| Compound | Symmetry | Case | Theory | Volume [Å3/atom] | lab value |
|---|---|---|---|---|---|
| trigonal Ba2CoCuO6 | P-3m1 | uniaxial [0001] strain of -1.5% | CHGNet 0.3.0 (machine-learned potential) | 13.9 | - |
| trigonal Cd6S5Te | P3m1 | biaxial ε_∥ = -0.75%, (0001) plane | GGA-PBEsol | 26.0 | - |
| cubic AgF | Pm-3m | - | GGA-PBEsol | 12.9 | AgF (Fm-3m): volume 14.89 Å³/atom (diffraction) |
| tetragonal SnGeSi14 | P-42m | - | GGA-PBE | 21.4 | - |
| cubic Sr2MgReO6 | Fm-3m | under 10 GPa | GGA-PBE | 11.9 | Sr2MgReO6 (I4/mmm) at ambient pressure: volume 12.30 Å³/atom (diffraction) |
| orthorhombic FeCoNi2B4 | Pmm2 | Pmm2 ordering, 60% unlike pairs | MACE-MPA-0 (machine-learned potential) | 7.9 | - |
| trigonal Fe2PtNi | P3m1 | - | PET-OMat-S (machine-learned potential) | 12.8 | - |
| Ti5MoN6 | C2/m | -3.6% uniaxial strain along [001] | GFN1-xTB (tight binding) | 9.0 | - |